{"formula": "μ-Nb6Fe7", "sg": "R-3m, No. 166", "xc": "DFT (r2SCAN)", "cell volume per atom [Å^3/atom]": 14.5}
{"formula": "Ga2SnGeS6", "sg": "Fdd2, No. 43", "xc": "r2SCAN+rVV10", "cell volume per atom [Å^3/atom]": 23.6, "lab value": "volume 23.79 Å³/atom (298 K, diffraction)"}
{"formula": "CaCo5As3", "sg": "Cmcm, No. 63", "xc": "DFT (r2SCAN)", "G [GPa]": 67, "Young's modulus [GPa]": 171}
{"formula": "AgCrO4", "sg": "P-1", "xc": "r2SCAN+U", "max. atomic moment [μB]": 0.38, "saturation magnetic polarisation Js [T]": 0.00, "lowest energy among non-FM spin configurations, referenced to FM [meV per magnetic atom]": -32}
{"formula": "Ca2ZnMn3Sn2O12", "sg": "P4_2/n, No. 86", "xc": "r2SCAN+U", "max. atomic moment [μB]": 4.09, "saturation magnetic polarisation Js [T]": 0.59, "lowest energy among non-FM spin configurations, referenced to FM [meV per magnetic atom]": 6.5}
{"formula": "YMn7O12", "sg": "Im-3, No. 204", "xc": "r2SCAN+U", "formation energy [eV atom⁻¹]": -2.25}
{"formula": "β-V2N", "sg": "P-31m", "xc": "DFT (r2SCAN)", "incompressibility [GPa]": 287}
{"formula": "ZrFe3Ge2", "sg": "P6_3/mmc, No. 194", "case": "(10-13) surface plane", "xc": "DFT (r2SCAN)", "work function [eV]": 4.50}
{"formula": "ScCoAl", "sg": "Cmcm, No. 63", "xc": "DFT (r2SCAN)", "net magnetic moment μ [μB/atom]": 0.00}
{"formula": "Mn6Co5Ge", "sg": "Pmmm, No. 47", "case": "double counting: fixed, bands: r2scan, kelvin: 600", "xc": "r2SCAN+DMFT at 600 K with a fixed double counting", "smaller of the magnetic-ion shares of the valence and conduction band edge states in DMFT, taken as 0 when no gap exists or a wide band sets it [%]": 0.00, "mean persistent Mn moment (DMFT) [μB]": 2.92}
{"formula": "Ti5TaC6", "sg": "C2/m, No. 12", "xc": "PBEsol+DMFT at 600 K with a fixed double counting", "smaller of the magnetic-ion shares of the valence and conduction band edge states in DMFT, taken as 0 when no gap exists or a wide band sets it [%]": 0.00}
{"formula": "Na3BiO4", "sg": "P2/c", "xc": "G0W0@r2SCAN, before the exciton", "computed G0W0 band gap without excitonic effects [eV]": 3.25}
{"formula": "chalcopyrite ZnGeSb2", "case": "(103) surface plane", "xc": "DFT (r2SCAN)", "surface energy per unit area [J m⁻²]": 0.65}
{"formula": "Sc2Os3Ir", "sg": "P6_3/mmc, No. 194", "xc": "DFT (r2SCAN)", "theoretical density [g/cm3]": 14.28, "decomposition energy (negative if stable) [meV/atom]": 45, "atomisation energy per atom [eV atom⁻¹]": 7.13, "Fermi-level density of states [per eV per atom]": 0.78}
{"formula": "K2PbO2", "sg": "P-1, No. 2", "xc": "DD-r2SCANH with spin-orbit coupling", "Eg^dir − Eg (DD-r2SCANH) [eV]": 0.00}
{"formula": "Ag2PbP2O7", "sg": "P-1", "xc": "hybrid DFT (HSE06)", "computed energy band gap [eV]": 4.00}